Computed values

Compound & Symmetry & System & Method & Remark & Result & experimental value \\
\hline
Pb2CdBr6 & P-31m & -0.5% uniaxial strain along [11-20] & DSH & - & calculated direct gap E_g,dir 4.380 eV & - \\
orpiment (As2S3) & P21/c & -3.6% uniaxial strain along [001] & GLLB-SC & - & calculated direct gap E_g,dir 3.290 eV & unstrained As2S3 (phase not stated): smallest direct gap 2.9 eV (single crystal, 10 K, strong direct-transition edge, optical absorption) \\
B2AsP & P-4m2 & - & HSE06 & - & calculated direct gap E_g,dir 1.580 eV; G_H 156.1 GPa; modulus of elasticity (Hill average) 352.8 GPa; elastic stiffness constant C11 380.8 GPa; elastic stiffness constant C12 21.27 GPa; elastic stiffness constant C13 73.89 GPa & - \\
Mg2ZnSe2Te & I-4m2 & shear strain of +3.38% between the [100] and [001] directions & GW (G0W0@r2SCAN) & - & calculated direct gap E_g,dir 3.170 eV & - \\
ScIn3S6 & R-3 & ε_biax = +0.5% in the (10-10) plane & r2SCAN & - & calculated direct gap E_g,dir 1.686 eV & - \\
BrI & Cmcm & ε_biax = -1% in the (001) plane & r2SCAN+D3(BJ) & - & calculated direct gap E_g,dir 1.578 eV & - \\
matlockite-type PbFBr & - & - & DD-r2SCANH & - & calculated direct gap E_g,dir 4.188 eV & - \\
Ga5N2P2As & Imm2 & - & WC & - & calculated direct gap E_g,dir 0.501 eV & - \\
Ba2LaNbO6 & C2/m & +1.5% shear strain between [010] and [100] & HSE06 & - & calculated direct gap E_g,dir 4.735 eV; E_strain 0.352 meV atom⁻¹; shear stress τ 0.471 GPa & - \\
ordered W0.5Mo0.5S1.25Te0.75 & P3m1 & - & LDA & doubtful: the gap is so narrow that the bands may be crossed or inverted & calculated direct gap E_g,dir 0.705 eV & - \\
ordered Mo0.75W0.25Se2 & P-6m2 & - & HSE06+D3(BJ) & - & calculated direct gap E_g,dir 1.737 eV & - \\
SrCu3InTe4 & Ama2 & - & PBEsol & - & calculated direct gap E_g,dir 0.756 eV & - \\
KSrP & P4/nmm & - & AM05 & - & calculated direct gap E_g,dir 1.245 eV & - \\
C4HN5 & P21/c & +1.5% uniaxial strain along [100] & GW (G0W0@PBEsol) & - & calculated direct gap E_g,dir 6.647 eV & - \\
BiNbO4 & Cmc21 & ε_biax = +0.75% in the (001) plane & HSE06 & - & calculated direct gap E_g,dir 3.974 eV; E_strain 0.956 meV atom⁻¹; average in-plane normal stress (+ tensile, − compressive) 1.915 GPa & BiNbO4 (P-1): optical gap 3.36 eV (at an unstated temperature, by diffuse reflectance, on a polycrystal) \\
ordered Si0.5Sn0.5 & I-4 & biaxially strained by +1.6% in the (001) plane, cell otherwise fixed & PBEsol & - & calculated direct gap E_g,dir 0.501 eV & - \\
CuNCO & P21/m & - & GW (G0W0@HSE06) & - & calculated direct gap E_g,dir 5.186 eV & - \\
zinc-blende BeS & F-43m & ε_biax = +2% in the (001) plane & TPSS & - & calculated direct gap E_g,dir 5.835 eV & - \\
C12F8N4S2 & C2/m & - & PBE0 & - & calculated direct gap E_g,dir 2.178 eV & - \\
SnBr2 & Pnma & -1.5% uniaxial strain along [001] & evGW@r2SCAN & - & calculated direct gap E_g,dir 3.867 eV & unstrained SnBr2 (Pnma): band gap 3.4 eV (powder, 300 K, diffuse reflectance) \\
HfSn3S7Se & R3m & - & PBEsol & - & calculated direct gap E_g,dir 0.565 eV & - \\
C20H28Br2O4 & P21/c & - & PBEsol+D3(BJ) & - & calculated direct gap E_g,dir 3.672 eV & - \\
Zn3Ga2Se6 & R3 & - & LDA & - & calculated direct gap E_g,dir 1.075 eV & - \\
InGa4Al2Sb7 & R3m & -4.5% biaxial strain in the (0001) plane & HSE06 & - & calculated direct gap E_g,dir 0.670 eV & - \\
ZnTe & P6422 & at 6 GPa & TPSSh & - & calculated direct gap E_g,dir 1.641 eV & ZnTe (cubic, F-43m) at ambient pressure: band gap 2.25 eV (300 K) \\
Sr2LaTaO6 & C2/m & - & M06 & - & calculated direct gap E_g,dir 6.215 eV & - \\
ordered NaTa0.75Nb0.25O3 & Im-3m & - & HSE06 & - & calculated direct gap E_g,dir 3.509 eV & - \\
LaYAl2O6 & P4/mmm & - & evGW@r2SCAN & - & calculated direct gap E_g,dir 6.001 eV & - \\
C6Br4S4 & P21/c & - & GW (G0W0@r2SCAN) & - & calculated direct gap E_g,dir 3.051 eV & - \\
Mg2In2Se3Te2 & P-3m1 & - & vdW-DF-C09 & - & calculated direct gap E_g,dir 1.342 eV & - \\
Sr2V2O7 & Cmcm & - & r2SCAN & - & calculated direct gap E_g,dir 1.490 eV & Sr2V2O7 (P-1): band gap 2.97 eV (powder, UV-visible absorption edge) \\
Sr2CaMgCl8 & Cmmm & - & HSE06 & - & calculated direct gap E_g,dir 6.189 eV & - \\